Computed values

We ran r²SCAN on CdZn8 [I4/mmm] and found that its average volume per atom is 15 Å³ per atom. We ran HSE on L10 AuCu [P4/mmm, no. 123] and found that its average volume per atom is 15 Å³ per atom. Experiment gives it a volume of 14.39 Å³/atom (diffraction). When LuScSi2O7 [C2, no. 5] is calculated with PET-OMAD-S (machine-learned potential), the average volume per atom is 12 Å³ per atom. When Hf3ZrO [Pm-3m, no. 221] is calculated with MACE-MPA-0 (machine-learned potential), the average volume per atom is 18 Å³ per atom. We ran MACE-MPA-0 (machine-learned potential) on ScTiNi4 [F-43m, no. 216] and found that its average volume per atom is 13 Å³ per atom. We ran r²SCANh on K2AuCoO4 [Pm, no. 6] and found that its average volume per atom is 18 Å³ per atom. When V3Ge [P4/mmm] is calculated with PET-OMAD-S (machine-learned potential), the average volume per atom is 13 Å³ per atom. Measurements on V3Ge (Pm-3n) find a volume of 13.55 Å³/atom (diffraction). When MgRuGa [Pmmm, no. 47] (+0.8% (100) biaxial strain) is calculated with GGA-PBEsol, the average volume per atom is 18 Å³ per atom. When CaPtSiN [P4/nmm, no. 129] is calculated with HSE, the average volume per atom is 16 Å³ per atom. When Ni2SnO4 [Fd-3m, no. 227] is calculated with r²SCAN (remark: not the ground state), the average volume per atom is 11 Å³ per atom. We ran DFT-LDA on monoclinic silver carbonate (pressurized to 4 GPa) and found that its average volume per atom is 11 Å³ per atom. Experiment gives Ag2CO3 (P21/m) at ambient pressure a volume of 12.57 Å³/atom (diffraction). We ran Stillinger-Weber (force field) on Cd6TeS4Se [Cm, no. 8] and found that its average volume per atom is 27 Å³ per atom.